{"formula": "orthorhombic Cu2GeSe3", "case": "(100) slab, slab thickness = 8.0 Å", "xc": "PBE+D3", "calculated band gap [eV]": 0.00, "expt.": "bulk Cu2GeSe3 (Imm2): band gap 0.78 eV"}
{"formula": "monoclinic Na3BiO4", "sg": "P2/c, no. 13", "case": "neutral bismuth vacancy defect, pure-element reservoirs, 32-atom supercell", "xc": "PBEsol", "defect formation energy [eV]": 10.44}
{"formula": "tetragonal BaCuCoAs2", "sg": "I-4m2, no. 119", "xc": "PET-OMat-S (machine-learned potential)", "lowest optical-branch frequency at the BZ center (negative for an imaginary mode) [cm⁻¹]": 76.80}
{"formula": "monoclinic YNbO4", "sg": "P2_1, no. 4", "case": "(100) slab, slab thickness = 5.1 Å", "xc": "PBE", "calculated band gap [eV]": 2.76, "expt.": "bulk YNbO4 (C2/c): optical gap 4.3 eV (luminescence excitation spectrum)"}
{"formula": "RuNbO4", "sg": "Cmmm", "case": "(100) surface, 9.7 Å film", "xc": "PBEsol", "nearest-neighbor distance averaged over all atoms [Å]": 1.943, "vertical distance between the film's topmost and bottommost nuclei [Å]": 8.895, "shortest interatomic distance [Å]": 1.835}
{"formula": "Ti3Co2NiSi3", "sg": "Amm2", "case": "In substituting for Si (next to 4 Co, 2 Ni and 3 Ti), 16.7% In", "xc": "PBEsol", "density of states within about 0.4 eV of the Fermi energy [states/eV per atom]": 0.705}
{"formula": "Cd3Zn2S3Se2", "sg": "R3m", "case": "(11-20) surface, 6.1 Å film", "xc": "PET-MAD-S 1.6+D3(BJ) (machine-learned potential)", "surface formation energy [J m⁻²]": 0.57}
{"formula": "Li2O", "sg": "Fm-3m", "case": "(111) surface, 10.6 Å film", "xc": "HSE06@PBE", "electron affinity [eV]": 0.89}
{"formula": "MgC4H4O4", "sg": "C2", "case": "neutral O vacancy (site 2 of 2), 26-atom cell", "xc": "HSE06", "calculated width of the largest electronic gap close to EF [eV]": 4.304, "calculated gap between the highest occupied and lowest unoccupied levels [eV]": 4.304}
{"formula": "Sr2HfSnO6", "sg": "I4/m", "case": "(100) surface, 8.5 Å film", "xc": "r2SCAN+D3(BJ)", "electron affinity [eV]": 3.14}
{"formula": "trigonal InAlNSb", "sg": "P3m1, no. 156", "xc": "PBEsol", "density of states within about 0.2 eV of the Fermi energy [states/eV per atom]": 0.235}
{"formula": "hexagonal LaCl3", "case": "(0001) slab, slab thickness = 4.4 Å", "xc": "PBE", "calculated direct band gap [eV]": 4.560, "expt.": "bulk LaCl3 (P63/m): band gap 7.0 eV"}